* hexagonal Dy(OH)3 (space group No. 176): DFT (r2SCAN) electronic dielectric constant 3.15, refractive index 1.78, birefringence δ 0.055, sub-bandgap reflectance 0.078, electronic polarisability 5.96 Å³ per formula unit, ωLO,max 3803 cm⁻¹
* ZnCr2Se4 (zinc chromium selenide) (space group No. 227): r2SCAN and HSE06 electronic dielectric constant 8.84, ε0 − ε∞ 2.37, refractive index 2.97, birefringence δ 0.000, sub-bandgap reflectance 0.247, electronic polarisability 25.2 Å³ per formula unit; vs observed: electronic permittivity = 8 (cubic normal spinel, single crystal, 295 K, Lorentz fit of infrared reflectivity up to 5000 cm-1)
* BaSrZnS3 (barium strontium zinc sulfide) (space group No. 62): r2SCAN and r2SCAN+rVV10 electronic dielectric constant 4.96, ε0 − ε∞ 6.48, refractive index 2.23, birefringence δ 0.017, sub-bandgap reflectance 0.145, electronic polarisability 20.2 Å³ per formula unit
* Ba2 H1 N1 (space group No. 166): DFT (r2SCAN) electronic dielectric constant 5.98, ε0 − ε∞ 69.3, refractive index 2.44, birefringence δ 0.142, sub-bandgap reflectance 0.176, electronic polarisability 14.3 Å³ per formula unit